SrSeS (Cc) / DFT (LDA) / calculated band gap: 0.75 eV
SnCdO2 (P4/nmm) / DFT (LDA) / calculated band gap: 0.80 eV
cubic SrTiO3 (Pm-3m) / GW (G₀W₀@PBE) / calculated band gap: 3.19 eV [experiment: band gap 3.2 eV (powder, photoelectrochemical photocurrent spectrum)]
BaZnAsF (P4/nmm), on the lattice of BaZnPF / PBE+D3 / calculated band gap: 0.35 eV